Formula & Symmetry & System & Theory & Result & experiment \\
\hline
CuO & Cmce & -2.4% biaxial strain in the (001) plane & rev-vdW-DF2 & computed E$_g$ 0.0 eV & - \\
TiV$_2$ & Fd$\bar{3}$m & +1.5% uniaxial strain along [111] & WC & density of states N(E) averaged over approximately E$_F$ ± 0.2 eV 2.667 states/eV per atom & - \\
spinel CdAl$_2$O$_4$ & - & - & LDA & hole effective mass m$_h$* harmonically averaged over directions 0.720 m_0 & - \\
In$_2$O$_3$ & P$\bar{3}$m1 & - & PBE & shear modulus (VRH average) 23.26 GPa; Young's modulus E in the Hill approximation 65.13 GPa; C$_{11}$ 238.5 GPa; C$_{12}$ 147.3 GPa; C$_{13}$ 94.22 GPa & In2O3 (phase not stated): Young's modulus 160.03 GPa (film, 298 K, crystallised by plasma bombardment at -800 V bias, on glass, 30 nm indentation depth, nanoindentation) \\
AgCuAl & Imm2 & +1% uniaxial strain along [001] & MACE-MPA-0 (machine-learned potential) & strain energy 0.159 meV atom⁻¹; uniaxial stress (+ tensile, − compressive) 0.339 GPa & - \\
Mn$_4$N & Pm$\bar{3}$m & - & PET-OMat-S (machine-learned potential) & B$_0$ 193 GPa & - \\
Sr$_2$EuIn$_7$ & Cmcm & - & PBE+U & cell parameter a 5.083 Å; unit-cell edge length b 12.05 Å; c lattice constant 19.69 Å & - \\
K$_4$HF$_3$ & P4/mmm & - & PBE+D3 & B$_0$ 25 GPa & - \\
S & P3$_2$21 & +1.5% biaxial strain in the (0001) plane & r2SCAN+D3(BJ) & mean atomic volume 25 Å^3/atom & unstrained S (Fddd): volume 25.32 Å³/atom (diffraction) \\
HfCl$_4$ & P2/c & - & PET-MAD-S 1.6+D3(BJ) (machine-learned potential) & mean atomic volume 27 Å^3/atom & volume 27.35 Å³/atom (diffraction) \\
Ag & Fm$\bar{3}$m & - & r2SCAN & Poisson's ratio from the Hill-averaged bulk and shear moduli 0.368; v$_L$ (polycrystal) 3.751 km/s; transverse sound velocity v$_t$ of the polycrystalline aggregate 1.716 km/s; Debye temperature from elastic wave velocities 222.7 K & Poisson's ratio 0.367 (fcc), longitudinal speed of sound 3.83 km/s, transverse speed of sound 1.6 km/s (isotropic), Debye temperature 225 K (fcc) \\
Sc$_3$BiO$_6$ & R3 & +0.5% uniaxial strain along [0001] & PBEsol & mean atomic volume 13 Å^3/atom & - \\
cubic BaTiO$_3$ & - & +2% biaxial strain in the (001) plane & PET-OMAD-S (machine-learned potential) & strain energy 9.641 meV atom⁻¹; mean in-plane normal stress in the tension-positive convention 5.974 GPa & - \\
Ge$_3$TiO$_8$ & Cmmm & - & HSE06 & computed E$_g$ 1.7 eV & - \\
Rb$_3$Lu$_2$P$_3$ & R$\bar{3}$m & - & PBEsol & density ρ 3.653 g/cm^3; mean distance to the closest neighbouring atom 2.923 Å; cell parameter a 8.627 Å; c lattice constant 14.80 Å; mean distance between the lutetium site and the 3 closest atoms 2.574 Å & - \\
cubic TiS$_2$ & - & at 6 GPa & PBE & computed E$_g$ 0.0 eV & TiS2 (P-3m1) at ambient pressure: band gap 0.2 eV (approximate, degenerate semiconductor) \\